First-principles data

PET-OMAD-S (machine-learned potential) gives AlGaO3 (R-3, no. 148) (uniaxial strain ε = +2.4% along [0001]) a cell volume per atom of 9.3 A^3/atom.

PBEsol predicts that ordered Sn1.5Ge0.5SiN4 (Pm, no. 6) (biaxially strained by -1.5% in the (001) plane) has a cell volume per atom of 13.3 A^3/atom.

PET-OMat-S (machine-learned potential) predicts that BiCuMgBr (P4/mmm, no. 123) (remark: without LO-TO splitting) has a highest-frequency Γ mode without LO–TO splitting of 194 cm^-1.

LDA gives PtTe2 (Fd-3m) a cell volume per atom of 27.6 A^3/atom. Experimentally, PtTe2 (P-3m1) has a volume of 24.43 Å³/atom (diffraction).

PBE gives ZrW2 (Fd-3m) (-1.2% biaxial strain in the (001) plane) a mean density of states in a window of roughly ±0.2 eV centred on E_F of 0.466 states/eV per atom, an energy relative to the unstrained structure of 5.368 meV atom⁻¹ and an average of the two in-plane principal stresses (tension taken as positive) of -3.850 GPa.

LDA predicts that GeSi3 (P3m1) has a lowest q = 0 optical phonon frequency ν_opt (minus sign if imaginary) of 82.10 cm^-1.

optB86b-vdW predicts that Mo3NbS6Se2 (Pm, no. 6) (remark: doubtful) has a mean density of states in a window of roughly ±0.4 eV centred on E_F of 0.263 states/eV per atom.

HSE06@PBE gives ZrGeO4 (Cmmm) (+1% uniaxial strain along [100]) a theoretical smallest direct gap of 3.193 eV.